Computed values

## MnPS3, sheet, -0.75% biaxial strain in its plane
PBE results
remark: doubtful: the gap is so narrow that the bands may be crossed or inverted
theoretical band gap: 0.05 eV

## MoSeTe in P-6m2, #187, -1% isotropic strain within the (0001) plane
rev-vdW-DF2 results
theoretical band gap: 0.00 eV

## Hf3ZrO8 in P-4m2
LDA results
theoretical band gap: 4.25 eV

## NiCoGeSi in Pmc2_1, #26, +3.6% shear deformation between [001] and [100]
PBE results
theoretical band gap: 0.00 eV

## YCrO3 in Pnma, +3% biaxial strain in the (001) plane
PBEsol results
remark: not the ground state
theoretical band gap: 0.94 eV

## GaTe, sheet
WC results
theoretical band gap: 1.38 eV

## NbFe in Cmmm
PBEsol results
remark: not the ground state
theoretical band gap: 0.00 eV

## nickelous oxide in R-3m, #166
LDA+U results
theoretical band gap: 2.66 eV
lab value: band gap = 3.5 eV (4 K, optical reflectivity)

## As3In2GaSe6Te3, nanosheet
HSE06 results
theoretical band gap: 0.98 eV

## tetragonal germanium(IV) oxide
GW (G0W0 from PBE) results
theoretical band gap: 3.05 eV
lab value: band gap = 4.68 eV (rutile)

## TiVI6 in P-31m, +1% uniaxial strain along [0001], other dimensions held
PBE results
theoretical band gap: 0.00 eV

## Cu3O2Se in P-6m2, #187, P = 7.5 GPa
PBE+D3 results
theoretical band gap: 0.00 eV

## Ni2ScLiO4 in P4/mmm, #123
PBEsol results
theoretical band gap: 0.00 eV

## Cs2O6IBr in Cm, -1% biaxial strain in the (001) plane
PBE0@PBE results
theoretical band gap: 5.13 eV

## ordered HfS0.25Se1.75 in P3m1, #156, -1% isotropic strain within the (0001) plane
HSE06@PBE results
theoretical band gap: 1.01 eV

## Pt3CdO6 in Cmmm, on the lattice of Pt3ZnO6
HSE06@PBE results
theoretical band gap: 1.31 eV

## ordered AgTa0.5Nb0.5O3 in R3, #146, +2.4% isotropic strain within the (0001) plane
TPSS results
theoretical band gap: 1.92 eV

## PbSi5N8 in Pm
PBEsol results
theoretical band gap: 1.58 eV

## ordered Mg0.25Cd0.25Zn0.5S in P3m1, #156
AM05 results
theoretical band gap: 1.67 eV

## La2Sb in I4/mmm, #139
LDA (VWN) results
theoretical band gap: 0.00 eV
lab value: band gap = 0 eV (a metal, no gap)

## Al9Nb2TaTi4 in Pmmm, #47
LDA results
theoretical band gap: 0.00 eV

## Ti2IrNi in Fm-3m
PBE results
theoretical band gap: 0.00 eV

## rubidium chloride in Fm-3m, #225, constrained to the KCl lattice
PBE+D3 results
theoretical band gap: 5.55 eV
lab value: unstrained RbCl (Fm-3m): band gap = 8.3 eV

## InAlO3 in P63/mmc, at 4.5 GPa
PW91 results
theoretical band gap: 2.54 eV

## 2H-silver gallate, -3.6% (0001) biaxial strain, out-of-plane dimension fixed
GW (G0W0 from PBE) results
theoretical band gap: 1.75 eV
lab value: unstrained AgGaO2 (α, delafossite, R-3m): band gap = 2.38 eV

## hafnium germanate in Pmmn, #59, constrained to the HfZrO4 lattice
PBE results
theoretical band gap: 0.24 eV

## SbTe in P-3m1
HSE03 results
remark: doubtful: the step to a band edge, which was taken from another method's bands, may not hold here
theoretical band gap: 0.00 eV

## zinc silicon nitride in P3m1, #156, +0.8% [1-100] uniaxial strain
PBE results
theoretical band gap: 0.72 eV

## Nb2S3Te, sheet
RPBE results
theoretical band gap: 0.00 eV

## ordered Ge0.75Si0.25O2 in C2/m, #12, +1% [001] uniaxial strain
LAK results
theoretical band gap: 3.35 eV

## strontium titanium trioxide in Amm2, #38
GW (G0W0 from LDA) results
theoretical band gap: 3.67 eV
lab value: SrTiO3 (perovskite, Pm-3m): band gap = 3.26 eV

## TaYS4 in C2/c, #15
HSE06@PBE results
theoretical band gap: 1.49 eV